crystal, symmetry, case, experimental value, method, remark, result
ZrSe2, -, "sheet, -1.2% uniaxial strain along a shortest lattice vector", -, DFT-PBEsol, -, lowest optical phonon at the zone centre (negative if imaginary) 99.30 cm⁻¹
monoclinic MoReTe4, "Cm, #8", -, -, r²SCAN+rVV10, doubtful: it includes the strain energy of another functional's geometry, energy of formation -0.1 eV per atom
PdSn4, Ccce, -, formation enthalpy -135 kJ/mol, PET-MAD-S 1.6 (machine-learned potential), -, energy of formation -0.1 eV per atom
GeSiP2, P3m1, at 1 GPa, -, rVV10, -, mean electron mass 0.35 electron masses
rhombohedral HgZnSe2, "R3m, #160", -, -, DFT (LDA), -, volume 24 Å³ per atom
trigonal InVC2, "P3m1, #156", uniaxially strained by -1% along [0001], -, DFT-PBE, -, computed band gap 0.0 eV
half-Heusler TiNiGe, -, -, -, DFT-r2SCAN, -, lowest optical phonon at the zone centre (negative if imaginary) 246.5 cm⁻¹
orthorhombic Ba2TiSnO6, "Pmm2, #25", uniaxially strained by +1.6% along [001], -, TASK, doubtful, mean electron mass 0.71 electron masses